Simulation summary

helvine (Be3Mn4Si3O12S) was studied in LAK, where its theoretical minimum vertical gap between the valence and conduction bands equals 3.60 eV. rhombohedral chromium tribromide was studied in PBE+U, where its theoretical minimum vertical gap between the valence and conduction bands equals 1.77 eV. When it is measured, the optical gap is 1.68 eV (4.2 K, optical absorption). CsSmGeSe4 (space group P212121, no. 19) was studied in revPBE (remark: 4f levels left out), where its theoretical minimum vertical gap between the valence and conduction bands equals 1.73 eV. Experimentally, it has a band gap of 2.2 eV (orthorhombic). Within mTASK, K2Te (space group Fm-3m) (on the r2SCAN+rVV10 structure) is found to have a theoretical minimum vertical gap between the valence and conduction bands of 5.88 eV. Within HISS, bismuth copper sulfide (BiCu3S3) (space group P212121, no. 19) (geometry optimized with r2SCAN) is found to have a theoretical minimum vertical gap between the valence and conduction bands of 2.22 eV. In experiments on BiCu3S3 (P212121), the smallest direct gap is 1.18 eV (film, 80 K, optical absorption onset). sodium indate (NaInO2) (space group R-3m, no. 166) (geometry optimized with r2SCAN) was studied in CAM-B3LYP, where its theoretical minimum vertical gap between the valence and conduction bands equals 6.67 eV. In experiments on NaInO2 (R-3m), the band gap is 3.9 eV (powder). Within r2SCAN+rVV10, antifluorite rubidium oxide is found to have a theoretical minimum vertical gap between the valence and conduction bands of 2.50 eV. Within QSGW, thallium mercury selenide (Tl2Hg3Se4) (space group C2/c, no. 15) (using the r2SCAN-rVV10 relaxed structure) is found to have a theoretical minimum vertical gap between the valence and conduction bands of 2.26 eV. Experimentally, it has an optical gap of 1.57 eV (at an unstated temperature). Within r2SCANh, NaCl-type potassium bromide is found to have a theoretical minimum vertical gap between the valence and conduction bands of 5.69 eV. In the lab, KBr (Fm-3m) shows a band gap of 7.6 eV. potassium indium selenide (KInSe2) (space group C2/c, no. 15) was studied in HSE06+D3 (remark: it relaxed far from the starting structure), where its theoretical minimum vertical gap between the valence and conduction bands equals 2.53 eV. In experiments on KInSe2 (C2/c), the optical gap is 2.71 eV (at an unstated temperature, from a Tauc plot of absorption, on a film). tetragonal lead titanate was studied in revPBE+D3, where its theoretical minimum vertical gap between the valence and conduction bands equals 2.38 eV. α-tellurium dioxide (space group P41212, no. 92) was studied in PBE0, where its theoretical minimum vertical gap between the valence and conduction bands equals 4.94 eV. Measurements on it find a smallest direct gap of 3.79 eV (alpha-TeO2 (paratellurite), powder, diffuse reflectance spectroscopy).